La2MgO2Se2 [P-4m2]
functional: DFT (r2SCAN)
upper limit of the phonon spectrum: 544 cm^-1
ω_LO,max at Γ: 544 cm^-1
average phonon wavenumber: 215 cm^-1
Debye temperature from the mean lattice vibrational frequency: 413 K
largest gap in the phonon spectrum: 19 cm^-1
zero-point energy correction: 40.1 meV/atom

MnH2CPO6 [C2/m]
functional: r²SCAN+U
upper limit of the phonon spectrum: 3280 cm^-1
ω_LO,max at Γ: 3280 cm^-1
average phonon wavenumber: 729 cm^-1
Debye temperature from the mean lattice vibrational frequency: 1398 K
largest gap in the phonon spectrum: 1364 cm^-1
zero-point energy correction: 135.5 meV/atom

Ba2MnV2O8(OH) [P21/m]
functional: r²SCAN+U
remark: has imaginary modes
upper limit of the phonon spectrum: 3079 cm^-1
ω_LO,max at Γ: 3079 cm^-1

LaNiSn2 [Cmcm]
functional: DFT (r2SCAN)
upper limit of the phonon spectrum: 237 cm^-1
average phonon wavenumber: 127 cm^-1
Debye temperature from the mean lattice vibrational frequency: 244 K
largest gap in the phonon spectrum: 20 cm^-1
zero-point energy correction: 23.7 meV/atom
c_V(298 K): 0.221 J g⁻¹ K⁻¹
observed: Debye temperature = 258 K (calorimetric, low-temperature heat capacity)

Ca5 Se6 Sr1 [C2/m]
functional: r²SCAN+rVV10
upper limit of the phonon spectrum: 264 cm^-1
ω_LO,max at Γ: 264 cm^-1
average phonon wavenumber: 148 cm^-1
Debye temperature from the mean lattice vibrational frequency: 284 K
largest gap in the phonon spectrum: 0 cm^-1
zero-point energy correction: 27.6 meV/atom

As4 Ca1 Rh6 [P-6m2]
functional: DFT (r2SCAN)
upper limit of the phonon spectrum: 269 cm^-1
average phonon wavenumber: 168 cm^-1
Debye temperature from the mean lattice vibrational frequency: 321 K
largest gap in the phonon spectrum: 0 cm^-1
zero-point energy correction: 31.2 meV/atom
c_V(298 K): 0.270 J g⁻¹ K⁻¹

Ag2MgGeS4 [I-4]
functional: DFT (r2SCAN)
upper limit of the phonon spectrum: 411 cm^-1
ω_LO,max at Γ: 411 cm^-1
average phonon wavenumber: 200 cm^-1
Debye temperature from the mean lattice vibrational frequency: 383 K
largest gap in the phonon spectrum: 22 cm^-1
zero-point energy correction: 37.2 meV/atom

Mn1 O6 Rh1 Te1 [P-31c]
functional: r²SCAN+U
remark: may be too low, without LO-TO splitting
upper limit of the phonon spectrum: 656 cm^-1